First-principles data

Compound & Symmetry & Case & Method & Remark & Volume [Å3/atom] & measured \\
\hline
LaZrNO$_2$ & Pmma & - & SevenNet-0 (machine-learned potential) & - & 14.8 & - \\
HfZrVN$_3$ & P3m1 & - & PBE & doubtful & 10.9 & - \\
MnB2 & P6/mmm & - & PBE & not the ground state & 7.6 & volume = 7.93 Å³/atom (diffraction) \\
zinc-blende ZnSe & F-43m & - & SevenNet-0 (machine-learned potential) & - & 23.6 & volume = 22.55 Å³/atom (diffraction) \\
SiGe & P6$_3$/mmc & - & SevenNet-l3i5 (machine-learned potential) & - & 18.0 & - \\
In$_3$GaPAs$_3$ & R3m & - & GFN1-xTB (tight binding) & - & 26.2 & - \\
η-Cu$_2$In & P6$_3$/mmc & - & PBEsol & - & 14.7 & - \\
SnGeO4 & Cmmm & - & PBEsol & - & 10.8 & - \\
WRe$_3$B$_8$ & Imm2 & biaxial ε$_∥$ = -1.2%, (001) plane & PET-OMAD-S (machine-learned potential) & - & 8.9 & - \\
In$_3$AlP$_2$As$_2$ & R3m & - & PET-MAD-S 1.6 (machine-learned potential) & - & 25.7 & - \\
ZrCuP & P$\bar{6}$2m & - & PBE & - & 15.2 & - \\
Re$_3$Ir & I4/mmm & biaxial ε$_∥$ = -1%, (001) plane & PBEsol & - & 14.2 & - \\
ZrAg5Sn2 & Pmm2 & -2% biaxial strain in the (100) plane & PET-OMAD-S (machine-learned potential) & doubtful: it relaxed to a cell whose proportions differ from the given one's by over 8% & 18.4 & - \\
alpha-Sc & - & - & LDA & - & 22.5 & volume = 24.97 Å³/atom (diffraction) \\
epsilon-Ag3Sn & Pmmn & +1.6% biaxial strain in the (001) plane & PET-OMAD-S (machine-learned potential) & - & 18.3 & unstrained Ag3Sn (Pmmn): volume = 18.49 Å³/atom (diffraction) \\
VMoCSi & P3m1 & - & MACE-MPA-0 (machine-learned potential) & - & 12.0 & - \\
Al4Se3S & P3m1 & -1% uniaxial strain along [11-20] & PET-OMAD-S+D3(BJ) (machine-learned potential) & - & 22.5 & - \\
ScInAl$_2$N$_4$ & I$\bar{4}$ & -1.2% strain applied along the [001] axis & r²SCAN & - & 12.5 & - \\
H2SeO3 & P1 & - & vdW-DF-cx & - & 10.5 & - \\
WMoSSe$_3$ & P3m1 & - & GFN1-xTB (tight binding) & doubtful: it relaxed to a cell whose proportions differ from the given one's by over 8% & 18.8 & - \\
Ti & Im$\bar{3}$m & - & r²SCAN+D3(BJ)-ATM & - & 16.9 & volume = 17.68 Å³/atom (298 K, diffraction) \\
YScAlN3 & C2/m & at 3 GPa & PET-OMAD-S (machine-learned potential) & - & 11.2 & - \\
CuPt-ordered In$_2$PAs & - & +0.5% strain applied along the [0001] axis & PBE & - & 27.9 & - \\
RuFe$_3$C$_4$ & R3 & - & LDA & - & 8.6 & - \\
Nb4CN3 & P-3m1 & - & r²SCAN+D3(BJ)-ATM & - & 11.0 & - \\
InGaO$_3$ & R3c & biaxial ε$_∥$ = -3%, (0001) plane & PBEsol & - & 10.7 & unstrained InGaO3 (P63/mmc): volume = 11.42 Å³/atom (diffraction) \\
ZrCoH$_3$ & Cmcm & - & MACE-MPA-0 (machine-learned potential) & - & 7.8 & - \\
HfSi$_3$O$_8$ & P3m1 & - & SevenNet-l3i5+D3(BJ) (machine-learned potential) & - & 19.9 & - \\
SiZr$_2$NbO$_8$ & P$\bar{4}$m2 & - & PBEsol & - & 10.5 & - \\
CdHg4Te5 & I-4m2 & -0.75% biaxial strain in the (100) plane & PET-OMat-S+D3(BJ) (machine-learned potential) & - & 34.8 & - \\
InGa$_2$SbBi$_2$ & P3m1 & biaxial ε$_∥$ = +1.5%, (0001) plane & r²SCAN & - & 33.8 & - \\
Pt4S3Se5 & P3m1 & - & rev-vdW-DF2 & - & 19.6 & - \\